First-principles data

Q: What does DFT-PBEsol give for a (001)-oriented Al4 O8 Si1 surface (space group No. 12) (thickness t = 14.8 Å)?
A: The EA is 4.0 eV.

Task: estimate the r2SCAN+D3(BJ)-ATM result for a sheet of δ-GaSe (space group P63mc) (1 layer).
Answer: effective mass of electrons 0.17 m0

Task: estimate the PBE+D3(BJ) result for a nanosheet of S2 Se2 Sn1 Ti1 (space group No. 10) (1 layer thick).
Answer: average nearest-neighbour interatomic distance 2.526 angstrom, height difference Δz between the highest and lowest atoms 3.279 angstrom, cell parameter a 3.523 angstrom and lattice parameter b 6.424 angstrom

Q: What does DFT-PBE give for Cd1 Hg1 Se4 Zn2 (space group No. 111)?
A: The bulk modulus is 50 GPa.

Task: estimate the DFT-HSE06 result for a Se$_\text{S}$ center in Be5 O4 S1 (space group No. 160) (substitution level 1/4).
Answer: calculated widest gap in the density of states around E$_F$ 1.284 eV and calculated energy separation between the highest filled and lowest empty states 1.284 eV

Task: estimate the DFT-PBEsol result for the (110) surface of B2 ScRu (space group Pm-3m) (9.1 Å film) (remark: doubtful: it includes the strain energy of another functional's geometry).
Answer: specific surface energy 2.2 J/m2

Q: What does DFT-PBEsol give for a Ni$_\text{Cr}$ center in Cr1 V1 (space group No. 221) (substitution level 1/16)?
A: The DOS within ~0.4 eV of E$_F$ is 0.852 states/eV per atom.

Task: estimate the r2SCAN+D3(BJ) result for a (110)-oriented film of aluminum arsenide (about 14 Å thick, with antimony in place of the outermost arsenic).
Answer: EA 4.4 eV

In the lab, Na4SiO4 (P-1) shows a volume of 12.71 Å³/atom (diffraction).
Q: What does SevenNet-0 (machine-learned potential) give for Na4SiO4 (space group P-1)?
A: The volume per atom is 13 Å³ per atom.

In the lab, C (diamond, Fd-3m) shows an electron mass of 0.386 m_e (single crystal, conductivity, time-resolved cyclotron resonance).
Task: estimate the DFT-PBE result for bct C (space group I4/mmm).
Answer: effective mass of electrons 0.40 m0

Task: estimate the DFT-HSE06 result for a Pb$_\text{i}^{×}$ center in Pb7 S2 Te5 (space group No. 12) (42-site supercell).
Answer: calculated energy separation between the highest filled and lowest empty states 0.190 eV

Q: What does DFT-PBE give for an In$_\text{Pb}$ center (next to 4 S and 2 Te) in Pb6 S3 Se1 Te2 (space group No. 10) (substitution level 1/12)?
A: The ΔE$_{sub}$ is 0.6 eV.

Task: estimate the DFT-PBE result for calcite-type ScBO3 (space group R-3c).
Answer: elastic constant C$_{44}$ 73.05 GPa, Voigt-Reuss-Hill Poisson ratio ν$_{VRH}$ 0.288, v$_L$ (polycrystal) 8.873 km s⁻¹, polycrystalline shear wave velocity 4.839 km s⁻¹ and Debye temperature derived from elastic moduli 739.6 K

Task: estimate the DFT-PBE result for BiSbAs2O10 (space group P-1).
Answer: cell parameter a 5.534 angstrom, lattice parameter b 5.751 angstrom, c 7.379 angstrom, density ρ 5.147 g cm⁻³, average nearest-neighbour interatomic distance 1.800 angstrom and avg. distance from As to its 4 NNs 1.727 angstrom

Experimentally, Cu (Fm-3m) has a mean surface energy of 1.75 J/m² (in ultra high vacuum or helium).
Q: What does PBEsol+D3(BJ) give for a (0001)-oriented 4H-copper surface (space group No. 194) (thickness t = 14.5 Å) (remark: doubtful: the k-mesh, or the interpolation on it, may be too coarse)?
A: The specific surface energy is 2.7 J/m2.

Q: What does PBE+D3(BJ) give for a (100)-oriented As1 Ba1 F1 Zn1 surface (space group No. 129) (thickness t = 8.4 Å)?
A: The calculated minimum direct band gap is 0.995 eV.

Q: What does DFT-r2SCAN give for Al1 B1 N1 Sb1 (space group No. 156)?
A: The volume per atom is 15 Å³ per atom.

Task: estimate the MS2 result for a V$_\text{Mg}^{×}$ center (4-fold site) in magnesium phosphide (space group No. 164) (Mg-rich case, periodic cell with 30 atoms) (remark: doubtful: it includes the strain energy of another functional's geometry).
Answer: defect formation enthalpy ΔH$_f$ 3.4 eV

Task: estimate the DFT (LDA) result for a V$_\text{Ta}^{×}$ center in C2 Ta1 Zr1 (space group No. 123) (32 atoms per supercell, pure elements as reference) (remark: doubtful: it includes the strain energy of another functional's geometry).
Answer: defect formation enthalpy ΔH$_f$ 6.5 eV

Q: What does optB86b-vdW give for a V$_\text{O}^{×}$ center (site 2 of 4) in Ge1 O8 Si3 (space group No. 5) (24-site supercell)?
A: The calculated widest gap in the density of states around E$_F$ is 4.343 eV and the calculated energy separation between the highest filled and lowest empty states is 4.343 eV.

Task: estimate the DFT-PBEsol result for a neutral Rb vacancy in perovskite-type RbNbO3 (space group Amm2) (30-atom cell, from the pure elements) (remark: doubtful).
Answer: defect formation enthalpy ΔH$_f$ 4.4 eV

Task: estimate the RPBE+D3 result for Al1 Ga2 In1 O6 (space group No. 146) (remark: doubtful: it includes the strain energy of another functional's geometry).
Answer: mixing energy relative to InAl$_3$O$_6$ and InGa$_3$O$_6$ in the R3 structure 4.365 meV per atom

Q: What does DFT-PBEsol give for a (100)-oriented Ge1 Ni2 Si1 surface (space group No. 4) (thickness t = 4.6 Å)?
A: The average nearest-neighbour interatomic distance is 2.328 angstrom, the film thickness measured between the outermost atomic centers is 3.203 angstrom and the shortest interatomic distance is 2.268 angstrom.

Task: estimate the DFT-PBE result for O substituting for N (next to 2 Hf and 4 Ti) in HfTiN2 (space group P4/mmm) (1 in 16).
Answer: DOS within ~0.4 eV of E$_F$ 0.386 states/eV per atom

Q: What does DFT-PBEsol give for Pb2ZrTiO6 (space group Pmm2)?
A: The calculated widest gap in the density of states around E$_F$ is 2.289 eV and the calculated energy separation between the highest filled and lowest empty states is 2.289 eV.

Q: What does DFT (LDA) give for Ga1 In1 Se2 (space group No. 160)?
A: The calculated minimum direct band gap is 0.277 eV.

Q: What does WC give for a C$_\text{Si}^{×}$ center (site 2 of 3) in moissanite-6H (silicon carbide) (C-rich case, periodic cell with 48 atoms) (remark: doubtful: it includes the strain energy of another functional's geometry)?
A: The defect formation enthalpy ΔH$_f$ is 2.9 eV.

Task: estimate the MACE-MPA-0 (machine-learned potential) result for a Ga$_\text{As}^{×}$ center in As1 Ga2 N1 (space group No. 156) (36 atoms per supercell, pure elements as reference).
Answer: defect formation enthalpy ΔH$_f$ 0.8 eV

Task: estimate the RPBE result for a Ta$_\text{Ge}$ center in Ge2 Hf1 O8 Ti1 (space group No. 65) (substitution level 1/4) (remark: doubtful).
Answer: total spin moment m$_s$ of the cell 0.333 μ_B and highest spin moment of any atom 0.117 μ_B

Q: What does DFT-PBE give for a (100)-oriented film of platinum digermanide (about 12 Å thick, with lead in place of the outermost germanium)?
A: The DOS within ~0.2 eV of E$_F$ is 0.532 states/eV per atom.

Q: What does HSEsol give for a (11-20)-oriented O3-type sodium chromium disulfide surface (space group No. 166) (thickness t = 8.8 Å)?
A: The calculated band gap is 1.2 eV.

Task: estimate the DFT-PBEsol result for a (100)-oriented Co6 Ru1 surface (space group No. 12) (thickness t = 11.7 Å).
Answer: DOS within ~0.2 eV of E$_F$ 1.504 states/eV per atom, spin polarisation near the Fermi level -34.91 % and highest spin moment of any atom 1.733 μ_B